First-principles data

We ran BLYP on tetragonal YLiF4 and found that its highest Γ phonon frequency (with NAC) is 543 1/cm. We ran LAK on β-FeSe in P4/nmm, tetragonal and found that its cell volume per atom is 23.5 A^3/atom. In experiments on it, the volume is 19.68 Å³/atom (293 K, diffraction). When NaCl-type LiH is calculated with r2SCANh, the static dielectric constant ε0 is 13.3. As measured, LiH (Fm-3m) has a static permittivity of 13.2 (298 K, 6Li isotope). When PrNi in Cmcm is calculated with DFT (LDA), the heat of formation is -0.26 eV per atom. Experimentally, PrNi (Cmcm) has a formation enthalpy of -56.2 kJ/mol, or -0.291 eV/atom (298 K, high temperature calorimetry). We ran DFT (PBEsol) on Sr2Si5N8 in Pmn21, orthorhombic and found that its length of lattice vector a is 5.704 Å, its b is 6.830 Å and its lattice parameter c is 9.340 Å. When L21 SnMnCo2 is calculated with revPBE, the net magnetization is 1.26 μB/atom. Experimentally, it has a saturation moment per atom of 1.27 μB (saturation magnetisation). We ran r2SCAN0 on Cs3As in P63cm, hexagonal and found that its calculated band gap is 1.27 eV. When B1 ZrC is calculated with revTPSS, the compressional wave velocity vp is 8.29 km s⁻¹, the S-wave velocity VS is 5.06 km s⁻¹ and the Debye temperature TD is 707 K. Experimentally, ZrC (Fm-3m) has a longitudinal speed of sound of 8.24 km/s (298 K) and a Debye temperature of 649 K (NaCl type, calorimetric). We ran OFR2 on CrP4 in C2/c, monoclinic and found that its net magnetization is 0.00 μB/atom. We ran rev-vdW-DF2 on YTe3 in Cmcm, orthorhombic and found that its compressional wave velocity vp is 3.40 km s⁻¹, its S-wave velocity VS is 1.90 km s⁻¹ and its Debye temperature TD is 195 K. In the lab, YTe3 (Cmcm) shows a Debye temperature of 183.8 K (single crystal, calorimetric, relaxation calorimetry). We ran r2SCAN+rVV10 on ZnYCsSe3 in Cmcm, orthorhombic and found that its cell volume per atom is 29.6 A^3/atom. In experiments on it, the volume is 29.82 Å³/atom (153 K, diffraction). When PrB6 in Pm-3m, cubic is calculated with r2SCAN-L, the length of lattice vector a is 4.139 Å. As measured, it has a = 4.13 Å (cubic, X-ray diffraction).